Simulation summary

Compound	Space group	Case	Functional	Remark	Result	observed
Ti4ZrC4	I4/m	-	GFN1-xTB (tight binding)	-	frequency of the lowest Γ-point optical mode (negative values denote imaginary frequencies) 172.6 cm^-1	-
Na3Au3H4F2	Cm	-	DFT-r2SCAN	-	Debye temperature from elastic constants 150.8 K	-
BeMgCd2Te4	P-42m	+1.6% biaxial strain in the (001) plane	DD-r²SCANH	-	calculated minimum direct band gap 2.711 eV	-
Ta8MnMo	P-1	at 5 GPa	DFT-PBEsol	-	N(E) within ~0.2 eV of EF 0.895 states/eV per atom	-
V2MoCr	Fm-3m	-0.75% uniaxial strain along [110]	DFT-r2SCAN	-	frequency of the lowest Γ-point optical mode (negative values denote imaginary frequencies) 241.9 cm^-1	-
Ca3Tl3Se2SCl3	Cm	-	SCAN+rVV10	-	V/N 28.8 Å³ per atom	-
In5Ga2P3As4	R3m	-	DFT-HSE06	-	electron band mass 0.05 m_0	-
YCo3B2	P6/mmm	-	DFT (LDA)	-	N(E) within ~0.2 eV of EF 0.540 states/eV per atom	-
Te2As2S	R-3m	at 1 GPa	evGW0@r²SCAN	-	calculated energy band gap 0.76 eV	-
RbCsCaH4	I4mm	-	OFR2	-	formation energy from the elements -0.41 eV/atom	-
BaBiO2Cl	I4mm	-	B3PW91	-	calculated energy band gap 3.31 eV	BaBiO2Cl (Cmcm): band gap 3.71 eV (powder, UV-vis diffuse reflectance)
rhombohedral Bi2Te3	R-3m	at 1.5 GPa	rVV10	-	V/N 34.8 Å³ per atom	Bi2Te3 (R-3m) at ambient pressure: volume 33.87 Å³/atom (diffraction)
In4GeSb2Te	I-42m	-	LC-ωPBE	-	calculated energy band gap 4.24 eV	-
Ra2LaSbO6	R-3	-0.75% uniaxial strain along [11-20]	DFT-PBEsol	-	V/N 16.4 Å³ per atom	-
TeS2	C2	-	rev-vdW-DF2	doubtful: it relaxed to a cell whose proportions differ from the given one's by over 8%	V/N 25.7 Å³ per atom	-
NiCuTe	F-43m	-	DFT-HSE06	-	V/N 16.5 Å³ per atom	-
MgLa3O	Pm-3m	-	PET-OMAD-S (machine-learned potential)	-	V/N 26.4 Å³ per atom	-
BaRh2GaAs	I4mm	-1% biaxial strain in the (100) plane	DFT-PBEsol	-	frequency of the lowest Γ-point optical mode (negative values denote imaginary frequencies) 98.02 cm^-1	-
Zr3Ti3Ge2Sb	P-62m	-	vdW-DF3-opt2	-	N(E) within ~0.2 eV of EF 0.459 states/eV per atom	-
AgLaCu	P4/nmm	-	DFT-PBEsol	-	N(E) within ~0.2 eV of EF 0.957 states/eV per atom; GH 18.18 GPa; E_VRH 49.36 GPa; elastic stiffness coefficient c11 72.48 GPa; elastic stiffness coefficient c12 44.37 GPa; elastic stiffness coefficient c13 51.41 GPa	-
MgCdHgMnO4	Cm	-	PET-OMat-S (machine-learned potential)	not the ground state	bulk modulus B 95 GPa	-
Cd2MgSTe2	P3m1	-	DFT-PBEsol	-	formation energy from the elements -0.58 eV/atom	-
HfNbWC2	R3m	-	N12	-	formation energy from the elements -0.58 eV/atom	-
AgInGa4TeS3Se4	Cm	-	DFT-PBEsol	-	bulk modulus B 39 GPa	-